{"formula": "Fe4Co3Ni", "sg": "P4/mmm, no. 123", "case": "+3.38% [100]/[001] shear strain", "xc": "PBEsol", "density of states within about 0.2 eV of the Fermi energy [states/eV per atom]": 0.952, "near-EF spin polarization [%]": -69.08, "maximum atom-resolved spin moment [μB]": 2.759, "E_strained − E_unstrained [meV/atom]": 5.465, "shear stress [GPa]": 4.646}
{"formula": "cadmium metastannate", "sg": "C2/m, no. 12", "case": "under biaxial strain of -3% in the (001) plane", "observed": "unstrained CdSnO3 (Pnma): band gap = 3.0 eV (powder)", "xc": "WC", "calculated minimum direct energy gap [eV]": 0.600}
{"formula": "Na2O", "sg": "Pn-3m", "xc": "PBEsol", "C11 [GPa]": 27.16, "C12 [GPa]": 31.91, "C44 [GPa]": 14.51}
{"formula": "MnFePtNi", "sg": "Pmmm, no. 47", "xc": "SevenNet-l3i5 (machine-learned potential)", "isotropic shear modulus μ (Hill approximation) [GPa]": 55.11, "polycrystalline Young's modulus (Hill) [GPa]": 148.0, "VRH Poisson's ratio": 0.343, "polycrystalline longitudinal elastic wave velocity vl [km s⁻¹]": 4.390, "transverse acoustic velocity vT in polycrystalline form [km s⁻¹]": 2.149, "Debye temperature (elastic) [K]": 308.1}